Benchmark for vacancy-ordered double perovskite Cs2PdCl6

Lattice constant a. Experiment gives 10.16 Å (K2PtCl6 type). Calculations give 10.55 Å with DFT-PBE.

Highest zone-center phonon (calculated without LO-TO splitting). In the lab it is 338 cm⁻¹ (powder, far-infrared ATR peak). Calculations give 316.8 cm⁻¹ with DFT-PBE.